DFT results

With PBEsol, we obtain for BiFeSrBaO6 in F-43m (under 2 GPa) (remark: not the ground state) a largest on-site spin moment of 2.300 μ_B.
Calculations on Ca2Sb in I4/mmm with PET-MAD-S 1.6 (machine-learned potential) yield a Voigt–Reuss–Hill shear modulus of 28.49 GPa, a VRH-averaged elastic modulus E of 69.13 GPa, an elastic constant C11 of 70.54 GPa, an elastic constant C12 of 19.38 GPa, an elastic constant C13 of 21.00 GPa and an elastic constant C33 of 103.5 GPa.
Calculations on Al3TaLaSr3O12 in Amm2 ([100] axis strained uniaxially by +1.6%) with AM05 yield a DOS within ~0.4 eV of E_F of 0.251 states/eV per atom.
With LDA, we obtain for fcc Ir in Fm-3m an elastic constant C44 of 295.8 GPa, an isotropic Poisson ratio (VRH) of 0.251, a longitudinal wave speed c_L in a polycrystal of 5.615 km s⁻¹, a polycrystalline shear wave velocity of 3.239 km s⁻¹ and a Debye characteristic temperature from elastic data of 446.8 K. Measurements on it find a C44 of 270 GPa (0 K), a Poisson's ratio of 0.26, a longitudinal speed of sound of 5.38 km/s (298 K), a transverse speed of sound of 3.145 km/s (298 K, quasi-isotropic) and a Debye temperature of 420 K (calorimetric, fit of specific heat).
Calculations on PbZrSn2O6 in Fm-3m with PBE yield a hole effective mass m_h* harmonically averaged over directions of 0.474 m₀.
With PET-OMat-S (machine-learned potential), we obtain for Ru7Cu in P4/mmm an elastic constant C11 of 423.8 GPa, an elastic constant C12 of 91.35 GPa, an elastic constant C13 of 233.3 GPa, an elastic constant C33 of 356.4 GPa and an elastic constant C44 of 126.7 GPa.
Calculations on CaBa4O5 in I4/mmm (under biaxial strain of +1.6% in the (100) plane, other dimensions fixed) with PET-OMat-S+D3(BJ) (machine-learned potential) yield an E_strain of 4.960 meV atom⁻¹ and a mean in-plane stress (negative in compression) of 2.295 GPa.
Calculations on a 2D sheet of CuTe2Cl (isotropic in-plane strain of +3.6%) with PBEsol yield a calculated E_gap of 1.08 eV.
With RPBE, we obtain for Fe2CuNi5 in Pmmm (+1% biaxial strain in the (001) plane) a magnetization M of 1.13 μ_B/atom.
Calculations on Al2GaSr2Ge in Pmm2 (under biaxial strain of +1.5% in the (100) plane, other dimensions fixed) with PBEsol yield an average nearest-neighbor distance ⟨d_NN⟩ of 2.831 angstrom, a min. Al–1NN distance of 2.502 angstrom and a longest Al–neighbour distance in the first coordination sphere of 2.543 angstrom.
With PBE, we obtain for Sr2NiMoO6 in Fm-3m (at 4.5 GPa) an average volume per atom of 12.1 Å³/atom. In experiments on Sr2NiMoO6 (I4/m) at ambient pressure, the volume is 12.16 Å³/atom (diffraction).
With PBE, we obtain for Ti2TaBa3O9 in P4/mmm ([110] axis strained by +2%, remaining dimensions unchanged) (remark: doubtful) a largest on-site spin moment of 0.273 μ_B.